DFT results

crystal; symmetry; functional; remark; volume [Å^3/atom]; experiment
Ni1 Se1; R3̄m, rhombohedral; LDA; -; 16.6; Ni1 Se1 (P63/mmc): volume 15.55 Å³/atom (diffraction)
corundum-type V₂O₃; -; GGA-PBEsol; doubtful; 9.4; volume 9.86 Å³/atom (diffraction)